Simulation summary

When Cr2SiO4 (space group Fddd, orthorhombic) (ε = +3% along [001], all other strain components zero) is calculated with DFT (LDA), the magnetic moment per atom is 0.00 Bohr magnetons per atom.
We ran PBE+D3(BJ) on VSnS3Se (space group P2_1/m, monoclinic) (uniaxial strain ∥ [001]: -0.75%) and found that its volume is 20.3 Å³/atom.
We ran PET-OMAD-S (machine-learned potential) on Sc2V2PtCu (space group P4/mmm) (at 4 GPa) and found that its volume is 15.4 Å³/atom.
We ran DFT-PBEsol on LiYAgP2 (space group Pmmm, orthorhombic) (uniaxial strain ∥ [010]: -1%) and found that its d_max from P to its first coordination shell is 2.222 Å and its average transverse strain is 0.349 %.
We ran MACE-MPA-0 (machine-learned potential) on HfMoN2 (space group P-6m2) (-2% uniaxial strain along [1-100]) and found that its strain energy is 4.809 meV per atom and its uniaxial stress (+ tensile, − compressive) is -7.171 GPa.
We ran DFT-PBEsol on TiW (space group P21/m) (+1% biaxial strain in the (001) plane) (remark: without LO-TO splitting) and found that its highest optical phonon frequency at Γ is 265 cm^-1.
When Hf2TiS6 (space group C2/m, monoclinic) is calculated with PET-OMat-S (machine-learned potential) (remark: doubtful: it includes the strain energy of another functional's geometry), the E_form is -1.46 eV per atom.
We ran PET-MAD-S 1.6 (machine-learned potential) on SnPbSi6 (space group R3m, rhombohedral) and found that its bulk elastic modulus is 69 GPa.
When YSeH (space group P-6m2, hexagonal) ((0001) in-plane biaxial strain of +0.5%) is calculated with DFT-PBE, the lowest q = 0 optical phonon frequency ν_opt (minus sign if imaginary) is 177.6 cm^-1, the mean clamped-ion dielectric constant is 8.775 and the isotropically averaged refractive index n(λ → ∞) is 2.962.
In the lab, Ir (Fm-3m) shows a volume of 14.15 Å³/atom (diffraction). When fcc Ir is calculated with SevenNet-0 (machine-learned potential), the volume is 14.6 Å³/atom.
When Ru2Ag2AlAs (space group P4mm, tetragonal) is calculated with DFT-PBEsol, the mass density is 8.898 g/cm3, the mean nearest-neighbour distance is 2.511 Å, the length of lattice vector a is 3.909 Å, the c lattice constant is 6.348 Å and the average distance from the Ru site to its 4 nearest neighbors is 2.480 Å.
We ran PET-OMat-S (machine-learned potential) on WSnS4 (space group Imma, orthorhombic) (uniaxial strain ∥ [010]: +0.5%) and found that its volume is 23.8 Å³/atom.
When HfNbCN (space group P4/mmm, tetragonal) is calculated with DFT (r2SCAN), the E_form is -1.25 eV per atom.
We ran DFT-PBE on ordered In0.25Al0.75N (space group Pm, monoclinic) and found that its volume is 11.9 Å³/atom.
When Hf3V2N5 (space group R-3m, rhombohedral) is calculated with rev-vdW-DF2, the calculated bandgap is 0.00 eV.
When ZnSiCS (space group P3m1, trigonal) is calculated with RPBE, the m_e* is 0.37 m0.
We ran PET-MAD-S 1.6 (machine-learned potential) on a sheet of C (+0.75% uniaxial strain in its plane, at right angles to a shortest lattice vector) and found that its strain energy is 1.313 meV per atom and its 2D uniaxial stress σ (positive in tension) is 2.161 N/m.
When wurtzite Si0.5Ge0.5 is calculated with Tersoff (force field), the volume is 21.3 Å³/atom.
When a sheet of Bi3Se4 is calculated with DFT-PBE, the work function Φ is 4.59 eV.
We ran PBE0@PBE on ordered Ge1.5Si1.5N4 (space group Imm2, orthorhombic) and found that its calculated minimum direct band gap is 4.126 eV.
Experimentally, Se (P3121) has a volume of 27.10 Å³/atom (diffraction). We ran revPBE+D3(BJ) on Se (space group P3_121, trigonal) and found that its volume is 23.1 Å³/atom.
We ran MACE-MPA-0 (machine-learned potential) on RuNiSi2 (space group P2_1, monoclinic) and found that its shear modulus (VRH average) is 85.28 GPa, its polycrystalline Young's modulus (Hill) is 223.9 GPa, its Voigt-Reuss-Hill Poisson ratio ν_VRH is 0.313, its isotropic aggregate V_P is 6.517 km s⁻¹, its transverse wave speed c_T in a polycrystalline solid is 3.403 km s⁻¹ and its θ_D^el is 492.8 K.
We ran DFT (r2SCAN) on RuIn3 (space group P4_2/mnm, tetragonal) ((001) in-plane biaxial strain of +3.6%) and found that its lattice strain Δd/d_0 of the (001) planes is -4.073 %.
When Ge3Pb3C2 (space group R3m, rhombohedral) is calculated with DFT-PBE, the E_form is 0.58 eV per atom.
When fluorite-type LaH2 (space group Fm-3m, cubic) is calculated with DFT-PBEsol, the mean density of states in a window of roughly ±0.2 eV centred on E_F is 0.314 states/eV per atom, the mean Fermi speed is 5.124 10⁵ m/s, the shear modulus (VRH average) is 33.30 GPa, the polycrystalline Young's modulus (Hill) is 85.70 GPa, the elastic stiffness coefficient c11 is 92.88 GPa and the elastic stiffness coefficient c12 is 54.11 GPa.
When AsNbO4 (space group Cmmm) is calculated with GW (G₀W₀@PBE), the calculated minimum direct band gap is 0.962 eV.
We ran DFT-PBEsol on epsilon-W2C (+2.4% (10-10) biaxial strain, out-of-plane dimension fixed) and found that its mean density of states in a window of roughly ±0.2 eV centred on E_F is 0.610 states/eV per atom, its strain energy is 34.77 meV per atom and its average in-plane normal stress (+ tensile, − compressive) is 17.79 GPa.
We ran DFT-PBEsol on MgCdZn8Se10 (space group P3m1) and found that its m_e* is 0.10 m0.
We ran MACE-MPA-0+D3(BJ) (machine-learned potential) on Ag2TaNbO6 (space group R-3) and found that its lowest q = 0 optical phonon frequency ν_opt (minus sign if imaginary) is -93.82 cm^-1.
When Bi2TeI (space group R-3m) (+1.5% biaxial strain in the (0001) plane) is calculated with CHGNet 0.3.0+D3(BJ) (machine-learned potential), the volume is 36.1 Å³/atom.
We ran DFT-PBEsol on Li4Co3OF8 (space group Cm, monoclinic) ((100) in-plane biaxial strain of -1%) and found that its highest spin magnetic moment among all atomic sites is 2.536 μ_B, its strain energy is 1.016 meV per atom and its average in-plane normal stress (+ tensile, − compressive) is -1.753 GPa.
We ran GFN1-xTB (tight binding) on SnSi7C8 (space group R3m) (+0.5% biaxial strain in the (0001) plane) and found that its hole effective mass (harmonic mean over directions) is 2.020 m0.